When unstrained Sr2CrNbO6 (Fm-3m) is measured, the band gap is 2.36 eV (diffuse reflectance).
Q: What does r2SCAN give for monoclinic Sr2CrNbO6 in C2/m (+2% uniaxial strain along [010]) (remark: not the ground state)?
A: The calculated VBM–CBM gap is 1.6 eV.

Task: estimate the GFN1-xTB (tight binding) result for rock-salt InP (-1% biaxial strain in the (110) plane).
Answer: E(ε) − E(0) 2.231 meV per atom and mean in-plane stress σ∥ (positive = tensile) -1.907 GPa